crystal & symmetry & case & theory & remark & result & observed \\
\hline
CoNiSi₂ & P2₁ & ε_[100] = -2.4%, uniaxial & PET-OMAD-S (machine-learned potential) & - & strain-induced change in total energy 4.848 meV/atom; σ_uniaxial (tensile > 0) -6.195 GPa & - \\
cubic cadmium sulphide & F-43m & pressurized to 1 GPa & DFT (PBEsol) & doubtful & low-frequency dielectric constant 9.8 & CdS (P63mc) at ambient pressure: static permittivity = 9.3 \\
PTaO4 & Cmmm & - & MACE-MPA-0+D3(BJ) (machine-learned potential) & - & formation energy -2.09 eV per atom & - \\
CoRh & Cmcm & - & RPBE & not the ground state & magnetic moment per atom 1.35 μB per atom & - \\
Ba2ZrTiO6 & Fm-3m & -1.5% uniaxial strain along [110], other dimensions held & DFT-LDA & - & strain-induced change in total energy 3.334 meV/atom; σ_uniaxial (tensile > 0) -5.220 GPa & - \\
hcp nickel & P6₃/mmc & - & r2SCAN meta-GGA & doubtful & magnetic moment per atom 0.74 μB per atom & Ni (Fm-3m): saturation moment per atom = 0.6 μB (bulk) \\
FeB-type titanium monosilicide & - & - & DFT (PBEsol) & doubtful: the average over energy may be far from the value at the Fermi level itself, and can even change the other way & DOS within ~0.2 eV of E_F 0.317 states/eV per atom & - \\
α-sodium trioxovanadate(V) & - & -2% (001) biaxial strain & DFT (PBE) & - & strain-induced change in total energy 2.553 meV/atom; mean biaxial stress (tension positive) -1.169 GPa & - \\
rhombohedral potassium niobium oxide & R3m & pressurized to 6 GPa & DFT (PBEsol) & - & cell volume per atom 12.4 A^3/atom & KNbO3 (P4mm) at ambient pressure: volume = 12.98 Å³/atom (diffraction) \\
hexagonal Ag2O & P-3m1 & - & DFT (PBE) & - & B_0 95 GPa & - \\
Rb₅AgTe₃ & P-62m & lattice fixed to that of K₅AgTe₃ & DFT (PBEsol) & without LO-TO splitting & highest Γ-point phonon frequency 151 cm-1 & - \\
ordered Ge₀.₇₅Si₀.₂₅ & P-4m2 & ε_[100] = -1.5%, uniaxial & GFN1-xTB (tight binding) & - & cell volume per atom 23.6 A^3/atom & - \\